rock salt AgI / PET-OMAD-S (machine-learned potential) / modulus of rigidity (Hill average): 12.38 GPa / Young's modulus E in the Hill approximation: 33.86 GPa / C11: 69.24 GPa / C12: 29.20 GPa / C44: 8.88 GPa / highest zone-center phonon frequency of the computed cell: 108.9 cm^-1; vs experiment: AgI (wurtzite, P63mc): shear modulus = 4.39 GPa (298 K, Hill average of measured single-crystal constants, ultrasonic pulse); AgI (β, P63mc): Young's modulus = 12 GPa
Rb2BeO2 [Ibam, #72] / SevenNet-0 (machine-learned potential) / modulus of rigidity (Hill average): 10.48 GPa / Young's modulus E in the Hill approximation: 27.63 GPa / Poisson's ratio (Voigt–Reuss–Hill average): 0.318 / polycrystalline P-wave velocity: 3.146 km/s / transverse elastic wave velocity in the polycrystal: 1.624 km/s / Debye temperature from elastic constants: 207.7 K
Mg3AsClI2 [Pm] / PET-OMAD-S+D3(BJ) (machine-learned potential) / modulus of rigidity (Hill average): 7.67 GPa / Young's modulus E in the Hill approximation: 20.79 GPa / highest zone-center phonon frequency of the computed cell: 367.1 cm^-1 / Poisson's ratio (Voigt–Reuss–Hill average): 0.355 / polycrystalline P-wave velocity: 3.149 km/s / transverse elastic wave velocity in the polycrystal: 1.492 km/s
Cu2In2SSe3 [C2, #5] / GGA-PBEsol / modulus of rigidity (Hill average): 23.59 GPa / Young's modulus E in the Hill approximation: 63.25 GPa / Poisson's ratio (Voigt–Reuss–Hill average): 0.341 / polycrystalline P-wave velocity: 4.174 km/s / transverse elastic wave velocity in the polycrystal: 2.052 km/s / Debye temperature from elastic constants: 240.6 K
HfZr3O8 [P2/m] / PET-OMat-S (machine-learned potential) / modulus of rigidity (Hill average): 88.18 GPa / Young's modulus E in the Hill approximation: 230.5 GPa / Poisson's ratio (Voigt–Reuss–Hill average): 0.307 / polycrystalline P-wave velocity: 7.156 km/s / transverse elastic wave velocity in the polycrystal: 3.777 km/s / Debye temperature from elastic constants: 534.8 K
BaScAgTe3 [Cmcm, #63] / PET-MAD-S 1.6 (machine-learned potential) / modulus of rigidity (Hill average): 20.91 GPa / Young's modulus E in the Hill approximation: 53.49 GPa / highest zone-center phonon frequency of the computed cell: 207.8 cm^-1 / Poisson's ratio (Voigt–Reuss–Hill average): 0.279 / polycrystalline P-wave velocity: 3.360 km/s / transverse elastic wave velocity in the polycrystal: 1.860 km/s
Ta2Ti2CN [P3m1, #156] / PET-OMAD-S (machine-learned potential) (remark: doubtful: the cell is unstable against strain in DFT) / modulus of rigidity (Hill average): 88.77 GPa / Young's modulus E in the Hill approximation: 230.2 GPa / C11: 365.9 GPa / C12: 94.87 GPa / C13: 109.8 GPa / C33: 337.8 GPa
Fe4SiGe3 [Im-3m, #229] / vdW-DF2 / modulus of rigidity (Hill average): 27.34 GPa / Young's modulus E in the Hill approximation: 77.24 GPa / highest zone-center phonon frequency of the computed cell: 266.0 cm^-1 / formation energy referenced to the Pm-3m phases of FeSi and FeGe: 33.61 meV/atom / Poisson's ratio (Voigt–Reuss–Hill average): 0.413 / polycrystalline P-wave velocity: 4.896 km/s
rock-salt RbI [Fm-3m] / PET-OMAD-S (machine-learned potential) / modulus of rigidity (Hill average): 4.97 GPa / Young's modulus E in the Hill approximation: 12.95 GPa / C11: 25.89 GPa / C12: 3.56 GPa / C44: 2.68 GPa / Poisson's ratio (Voigt–Reuss–Hill average): 0.304; vs experiment: shear modulus = 5.03 GPa (NaCl structure, polycrystal, 298 K, Voigt-Reuss-Hill average of single-crystal constants, from single-crystal elastic constants), Young's modulus = 13 GPa (polycrystal, 298 K), C11 = 25.57 GPa (cubic, single crystal, 300 K), C12 = 3.82 GPa (cubic, single crystal, 300 K), C44 = 2.778 GPa, Poisson's ratio = 0.298 (rock salt, 300 K, Hill average of measured single-crystal constants, ultrasonic pulse)
AgCdVSO3 [P1] / r²SCAN / modulus of rigidity (Hill average): 9.35 GPa / Young's modulus E in the Hill approximation: 25.28 GPa / Poisson's ratio (Voigt–Reuss–Hill average): 0.352 / polycrystalline P-wave velocity: 2.969 km/s / transverse elastic wave velocity in the polycrystal: 1.420 km/s
Mn3ZnO4 [P-43m] / HSE (remark: not the ground state) / modulus of rigidity (Hill average): 30.30 GPa / Young's modulus E in the Hill approximation: 84.24 GPa / highest zone-center phonon frequency of the computed cell: 521.0 cm^-1 / maximum site-projected spin moment: 4.291 μB / formation energy referenced to the F-43m phases of ZnO and MnO: -7.154 meV/atom / Poisson's ratio (Voigt–Reuss–Hill average): 0.390
BaSr3CaTe5 [Cm, #8] / MACE-MPA-0 (machine-learned potential) / modulus of rigidity (Hill average): 21.51 GPa / Young's modulus E in the Hill approximation: 53.29 GPa / highest zone-center phonon frequency of the computed cell: 149.8 cm^-1 / formation energy referenced to the C2/m phases of BaCa4Te5 and BaSr4Te5: 4.043 meV/atom / Poisson's ratio (Voigt–Reuss–Hill average): 0.239 / polycrystalline P-wave velocity: 3.653 km/s